Task: estimate the PBEsol result for N8Y5Zr3 in #166.
Answer: V/N 13.2 Å³ per atom

Q: What does HSE06 give for BaBiNaO6Ti in #216 (+1% biaxial strain in the (001) plane)?
A: The V/N is 13.3 Å³ per atom.

Q: What does r²SCAN give for CrGaAl2 in I4/mmm?
A: The V/N is 14.7 Å³ per atom.

Task: estimate the PET-OMat-S (machine-learned potential) result for VTiTaSi3 in Imm2.
Answer: V/N 16.1 Å³ per atom

Q: What does MACE-MPA-0+D3(BJ) (machine-learned potential) give for AsSe in #14?
A: The V/N is 27.1 Å³ per atom.
When it is measured, the volume is 26.68 Å³/atom (diffraction).

Task: estimate the r²SCAN result for AgBGeS4 in #82.
Answer: V/N 20.0 Å³ per atom

Task: estimate the MACE-MPA-0 (machine-learned potential) result for AlCa2CrF10 in #2.
Answer: V/N 14.3 Å³ per atom

Q: What does PET-OMat-S (machine-learned potential) give for Fe6GaTa in #123?
A: The V/N is 12.5 Å³ per atom.